Calculated properties

1. In3Ga5TeSe7 [Cm], +2.4% biaxial strain in the (100) plane, other dimensions held: HSE06@PBE theoretical band gap 0.60 eV
2. GeSSe [P3m1], [1-100] axis strained uniaxially by +1%: PBE+D3 (remark: doubtful: so small a gap may close between the k-points) theoretical band gap 0.02 eV
3. GaBP2 [P-4m2]: GW (G₀W₀@PBE) theoretical band gap 1.22 eV
4. α-Sr3P2O8, [11-20] axis strained uniaxially by +2%: PBEsol theoretical band gap 5.52 eV
5. HfTa3O8 [P-4m2], on the lattice of HfZr3O8: PBE theoretical band gap 0.00 eV
6. Sc3GaO6 [R3], +3.6% uniaxial strain along [1-100], other dimensions held: LDA theoretical band gap 4.03 eV
7. HfTaGeO6 [Imm2]: WC theoretical band gap 0.00 eV
8. cubic perovskite cesium calcium chloride, +3% biaxial strain parallel to (110): GW (G₀W₀@PBE) theoretical band gap 7.69 eV
9. NbWAsP3 [Cm], +2.4% biaxial strain in the (001) plane, other dimensions held: PBEsol theoretical band gap 0.00 eV
10. Ga2AlN3 [P3m1]: PW91 theoretical band gap 2.09 eV [expt.: Ga2AlN3 (alloy, P63mc): band gap = 4.09 eV (film, photoluminescence peak)]
11. HgSiO3 [C2/m], at 6 GPa: HSE06 theoretical band gap 1.89 eV
12. PbGe [P63mc]: PBE theoretical band gap 0.00 eV